half-Heusler TiPtGe in F-43m, No. 216 by LDA → theoretical band-gap energy 0.88 eV
Y2C in R-3m, -3% uniaxial strain along [0001] by PBEsol → N(E) within ~0.2 eV of E_F 0.972 states/eV per atom, average Fermi velocity 2.137 10⁵ m/s, direction-averaged ω_p 2.521 eV, Drude ħω_p (ab-plane component) 2.807 eV, ω_p ∥ c 1.817 eV, direction-averaged resistivity scaling figure of merit (ρ_0λ) 17.75 10⁻¹⁶ Ω m²
Hf2Ni2SnGe in P-4m2, No. 115 by LDA → enthalpy of mixing ΔH_mix from the F-43m end members HfNiSn and HfNiGe 24.86 meV per atom
W2MoC3 in P-6m2 by r2SCAN → bulk elastic modulus 390 GPa
strontium disilicide (SrSi2) in R-3m, No. 166 by PBE → theoretical band-gap energy 0.00 eV; vs expt.: SrSi2 (P4132): band gap 0.04 eV (infrared optical conductivity)
rock-salt BaSe in Fm-3m, -1% biaxial strain in the (001) plane by PBEsol on HSE06 bands with spin–orbit coupling → isotropic average of the electron mobility at room temperature 43.02 cm²/(V s), average electron mobility in the strained plane at room temperature 43.00 cm²/(V s), μ_e,⊥(300 K) along the strain-plane normal 43.07 cm²/(V s)
La3PbTe4 in Pm-3m by LDA (remark: doubtful) → enthalpy of mixing ΔH_mix from the Fm-3m end members LaTe and PbTe 36.13 meV per atom
Sc2InYN4 in R-3m, No. 166 by PBEsol (remark: without LO-TO splitting) → highest optical phonon frequency at Γ 609 cm^-1
Al in Fm-3m by PBEsol → electrical resistivity at 300 K 2.3 μΩ·cm; vs expt.: resistivity 2.65 μΩ cm (fcc, 300 K)
hcp Y in P63/mmc by PW91 (remark: without LO-TO splitting) → highest optical phonon frequency at Γ 148 cm^-1
zinc(II) selenide (ZnSe) by B3PW91 → theoretical direct band gap 2.558 eV; vs expt.: band gap 2.7 eV (zincblende, 298 K)
KLiSe in P4/nmm, No. 129, -0.75% biaxial strain in the (110) plane by PBEsol → theoretical direct band gap 2.664 eV